{"formula": "zinc-blende LiF", "sg": "F-43m", "xc": "r2SCAN+rVV10", "V/N [A^3/atom]": 9.8, "experiment": "LiF (Fm-3m): volume = 8.17 Å³/atom (diffraction)"}
{"formula": "Bi₂YLu", "sg": "R-3m", "xc": "r²SCAN", "V/N [A^3/atom]": 30.7}
{"formula": "Hf₂LaKO₆", "sg": "Cm", "xc": "r²SCAN", "V/N [A^3/atom]": 13.7}
{"formula": "KTeO2F", "sg": "Cc", "xc": "r²SCAN", "V/N [A^3/atom]": 18.7}
{"formula": "AgSb2Se3Br", "sg": "P21/m", "xc": "r²SCAN", "V/N [A^3/atom]": 28.5}
{"formula": "TaHgO₃", "sg": "C2/m", "xc": "HSE06", "V/N [A^3/atom]": 18.2}
{"formula": "MnNiLi₂O₄", "sg": "P2/c", "xc": "r2SCAN+U", "V/N [A^3/atom]": 8.6}
{"formula": "BiAgLi₂Br₆", "sg": "C2", "xc": "r2SCAN+rVV10", "V/N [A^3/atom]": 27.0}
{"formula": "TaSeS", "sg": "R3m", "xc": "r²SCAN", "V/N [A^3/atom]": 21.6}
{"formula": "Cu₂Te (copper(I) telluride)", "sg": "P-3m1", "xc": "r2SCAN+rVV10", "V/N [A^3/atom]": 18.7}
{"formula": "VO₂F (vanadium dioxyfluoride)", "sg": "Cc", "xc": "r²SCAN", "V/N [A^3/atom]": 12.2}
{"formula": "Ga₂PtSe₄", "sg": "P2/m", "xc": "r2SCAN+rVV10", "V/N [A^3/atom]": 23.6}
{"formula": "Tl₃Sb", "sg": "I4/mmm", "xc": "r²SCAN", "V/N [A^3/atom]": 30.5}
{"formula": "Ta₂Sc₃N₆", "sg": "C2/m", "xc": "PBEsol", "V/N [A^3/atom]": 11.4}
{"formula": "TlHCO₂ (thallium formate)", "sg": "Cmcm", "xc": "r²SCAN", "V/N [A^3/atom]": 15.2}
{"formula": "CuInP₂Se₆ (CIPSe)", "sg": "R3", "xc": "HSE06+D3", "V/N [A^3/atom]": 22.6}
{"formula": "Cs₃BiCl₆ (cesium hexachlorobismuthate(III))", "sg": "Fm-3m", "xc": "r2SCAN+rVV10", "V/N [A^3/atom]": 40.5, "experiment": "Cs3BiCl6 (C2/c): volume = 36.04 Å³/atom (diffraction)"}
{"formula": "Sr2CaSb2", "sg": "P-3m1", "xc": "r²SCAN", "V/N [A^3/atom]": 36.9}
{"formula": "chalcopyrite SnMgAs₂", "sg": "I-42d", "xc": "r²SCAN", "V/N [A^3/atom]": 27.6}
{"formula": "GaV₃Nb₂", "sg": "R-3m", "xc": "r²SCAN", "V/N [A^3/atom]": 15.3}
{"formula": "CrNi₂SbO₆", "sg": "R3", "xc": "r2SCAN+U", "V/N [A^3/atom]": 10.4}
{"formula": "L12 Pt3Ge", "sg": "Pm-3m", "xc": "r²SCAN", "V/N [A^3/atom]": 15.2}
{"formula": "BiTl₂Au₃", "sg": "P3m1", "xc": "PBE", "V/N [A^3/atom]": 26.6}
{"formula": "Ba2SrWO6", "sg": "R-3", "xc": "r2SCAN+rVV10", "V/N [A^3/atom]": 15.7}
{"formula": "Na₃NXe", "sg": "Pm-3m", "xc": "r2SCAN+rVV10", "V/N [A^3/atom]": 23.1}
{"formula": "NbMo2", "sg": "I4/mmm", "xc": "PBEsol", "V/N [A^3/atom]": 16.0}
{"formula": "HgBaSiTe₄", "sg": "I-4", "xc": "r2SCAN+rVV10", "V/N [A^3/atom]": 35.5}
{"formula": "Ti₂AsTe₂", "sg": "R-3m", "xc": "rev-vdW-DF2", "V/N [A^3/atom]": 22.7}
{"formula": "Zn₂GeSe₄", "sg": "I-42m", "xc": "r2SCAN+rVV10", "V/N [A^3/atom]": 24.0}
{"formula": "ScNiAs", "sg": "F-43m", "xc": "PBEsol", "V/N [A^3/atom]": 15.9}
{"formula": "ZnI₂ (zinc iodide)", "sg": "I-42d", "xc": "r2SCAN+rVV10", "V/N [A^3/atom]": 36.1}
{"formula": "MoYGe", "sg": "P4/nmm", "xc": "r²SCAN", "V/N [A^3/atom]": 19.9}